DFT results

When monoclinic LiAlTe2O8 in C2/m is calculated with DFT-PBEsol (remark: without LO-TO splitting), the highest optical phonon frequency at Γ is 844 cm⁻¹.
When Ti2CuAl9 in P-3m1 is calculated with HSE12s (remark: without LO-TO splitting), the highest optical phonon frequency at Γ is 383 cm⁻¹.
When rhombohedral In3Ga2As2Sb3 in R3m is calculated with SevenNet-0 (machine-learned potential) (remark: without LO-TO splitting), the highest optical phonon frequency at Γ is 196 cm⁻¹.
We ran PET-OMat-S (machine-learned potential) on rhombohedral Nb2Cr3Mo in R-3m (+1% biaxial strain in the (0001) plane) (remark: without LO-TO splitting) and found that its highest optical phonon frequency at Γ is 372 cm⁻¹.
We ran DFT-PBEsol on ceria (ceric oxide) (-1.5% uniaxial strain along [001]) (remark: without LO-TO splitting) and found that its highest optical phonon frequency at Γ is 459 cm⁻¹. Measurements on unstrained CeO2 (cubic fluorite, Fm-3m) find a highest zone-centre phonon of 464 cm⁻¹ (ceramic, 300 K, Raman scattering).
When rhombohedral BaSeSO6 in R3 (+1.6% biaxial strain in the (0001) plane, other dimensions held) is calculated with PET-OMAD-S+D3(BJ) (machine-learned potential) (remark: without LO-TO splitting), the highest optical phonon frequency at Γ is 1221 cm⁻¹.
When chalcopyrite CGSe (at 0.5 GPa) is calculated with DFT-PBEsol (remark: without LO-TO splitting), the highest optical phonon frequency at Γ is 246 cm⁻¹. Experiment gives CuGaSe2 (chalcopyrite, I-42d) at ambient pressure a highest zone-centre phonon of 273 cm⁻¹ (single crystal, E mode, Raman).
When orthorhombic Al2Te5 in Cmc21 (+2% biaxial strain in the (001) plane) is calculated with HSE06+D3 (remark: without LO-TO splitting), the highest optical phonon frequency at Γ is 390 cm⁻¹.
We ran hybrid DFT (HSE06) on tetragonal Ti2NbSi2 in P4/mbm (remark: without LO-TO splitting) and found that its highest optical phonon frequency at Γ is 466 cm⁻¹.
We ran hybrid DFT (HSE06) on Ti3N in Cmmm (on the lattice of Ti3O) (remark: without LO-TO splitting) and found that its highest optical phonon frequency at Γ is 735 cm⁻¹.
We ran HSE06+D3(BJ) on LiTeO3F in C2/m (remark: without LO-TO splitting) and found that its highest optical phonon frequency at Γ is 921 cm⁻¹.
We ran MACE-MPA-0+D3(BJ) (machine-learned potential) on tetragonal ordered CuBr0.5I0.5 in P42cm (remark: without LO-TO splitting) and found that its highest optical phonon frequency at Γ is 300 cm⁻¹.
When D019 Ni3Sn (+1.6% biaxial strain in the (10-10) plane, other dimensions held) is calculated with hybrid DFT (HSE06) (remark: without LO-TO splitting), the highest optical phonon frequency at Γ is 244 cm⁻¹.
We ran PET-OMat-S (machine-learned potential) on orthorhombic CoBiS in Pmn21 (remark: without LO-TO splitting) and found that its highest optical phonon frequency at Γ is 318 cm⁻¹.
When cubic CuAl in Pm-3m (+2.4% biaxial strain in the (001) plane) is calculated with BEEF-vdW (remark: without LO-TO splitting), the highest optical phonon frequency at Γ is 248 cm⁻¹.
We ran BLYP on TiAuGa2 in P4/mmm (on the lattice of TiAuAl2) (remark: without LO-TO splitting) and found that its highest optical phonon frequency at Γ is 214 cm⁻¹.
We ran PET-OMAD-S (machine-learned potential) on orthorhombic Ag2MgGeS2Se2 in Fmm2 (remark: without LO-TO splitting) and found that its highest optical phonon frequency at Γ is 342 cm⁻¹.
We ran DFT-PBEsol on rhombohedral Sr3Ca3SnS8 in R-3m (remark: without LO-TO splitting) and found that its highest optical phonon frequency at Γ is 268 cm⁻¹.
We ran MACE-MPA-0 (machine-learned potential) on Ti2ZnN MAX phase (+2.4% uniaxial strain along [1-100]) (remark: without LO-TO splitting) and found that its highest optical phonon frequency at Γ is 486 cm⁻¹.
When cubic TiV4W in F-43m (-1% biaxial strain in the (001) plane) is calculated with SevenNet-l3i5 (machine-learned potential) (remark: without LO-TO splitting), the highest optical phonon frequency at Γ is 289 cm⁻¹.
We ran r²SCAN+D4 on orthorhombic BeHgZnS3 in Imm2 (+1.5% biaxial strain in the (100) plane) (remark: without LO-TO splitting) and found that its highest optical phonon frequency at Γ is 540 cm⁻¹.
When trigonal W2RhCuAl8 in P312 is calculated with DFT-PBEsol (remark: without LO-TO splitting), the highest optical phonon frequency at Γ is 381 cm⁻¹.
We ran AM05 on tetragonal NiCuAl2 in P4/mmm (remark: without LO-TO splitting) and found that its highest optical phonon frequency at Γ is 353 cm⁻¹.
We ran hybrid DFT (HSE06) on cubic WMnCrAl in F-43m (remark: doubtful; without LO-TO splitting) and found that its highest optical phonon frequency at Γ is 304 cm⁻¹.
We ran DFT-PBEsol on tetragonal BaSe3 (barium triselenide) in P-421m (at 1.5 GPa) (remark: without LO-TO splitting) and found that its highest optical phonon frequency at Γ is 242 cm⁻¹.
When tetragonal Ta2NbRu in P4/mmm (-2.25% biaxial strain in the (100) plane) is calculated with rev-vdW-DF2 (remark: without LO-TO splitting), the highest optical phonon frequency at Γ is 266 cm⁻¹.
We ran DFT (r2SCAN) on tetragonal Li2BeSiTe4 in I-4 (remark: without LO-TO splitting) and found that its highest optical phonon frequency at Γ is 435 cm⁻¹.
We ran HSE06+D3(BJ) on ZrTe2S in P21/m (remark: without LO-TO splitting) and found that its highest optical phonon frequency at Γ is 316 cm⁻¹.
When HfNbN2 in P63/mmc is calculated with DFT-PBEsol (remark: without LO-TO splitting), the highest optical phonon frequency at Γ is 579 cm⁻¹.
When monoclinic ordered K0.4Na0.6H in C2/m is calculated with DFT (r2SCAN) (remark: without LO-TO splitting), the highest optical phonon frequency at Γ is 936 cm⁻¹.
We ran BEEF-vdW on monoclinic ordered HgBr1.5I0.5 in Cm (at 0.5 GPa) (remark: without LO-TO splitting) and found that its highest optical phonon frequency at Γ is 229 cm⁻¹.
When antifluorite dilithium telluride (-1.5% biaxial strain in the (001) plane) is calculated with rev-vdW-DF2 (remark: without LO-TO splitting), the highest optical phonon frequency at Γ is 327 cm⁻¹.